Fe4IrNiSi2 (space group P-4m2) / r2SCAN / computed band gap 0.0 eV
Ir2I5Br (space group Cm) / r²SCAN+rVV10 / energy of formation -0.5 eV/atom
SrMg2Ag2 (space group I4/mmm), on the lattice of SrMg2Zn2 / HSE06 / computed band gap 0.0 eV
CsAuHgS2 (space group Cmme) / evGW@r²SCAN / computed smallest direct gap 3.274 eV
Cd2Zn3Se5 (space group I-4m2), biaxial ε∥ = +2.4%, (001) plane / SevenNet-0 (machine-learned potential) / energy relative to the unstrained cell 4.571 meV/atom / mean in-plane stress, positive in tension 1.180 GPa
MoP (space group P63/mmc), +2% biaxial strain in the (0001) plane, other dimensions held / PBEsol (remark: without LO-TO splitting) / top optical phonon 439 cm-1; vs measured: unstrained MoP (P-6m2): highest zone-centre phonon 409 cm⁻¹ (single crystal, Raman at room temperature)
HfO2 (space group P42/nmc) / MACE-MPA-0 (machine-learned potential) / energy relative to the fluorite structure -26.18 meV/atom
C6H5N3OS (space group P21), at 6 GPa / revPBE0 / computed smallest direct gap 4.031 eV
Ti2ScN (space group R3m) / r2SCAN / volume 15 Å³/atom
Ti2Te (space group Cmcm) / BEEF-vdW / density of states within about 0.2 eV of the Fermi level 0.839 states/eV per atom
Rh2Co8Ni (space group C2/m) / HSE06 / computed band gap 0.0 eV
Mo2ReSSe5 (space group Cm) / r²SCAN+D3(BJ) / density of states within about 0.2 eV of the Fermi level 0.511 states/eV per atom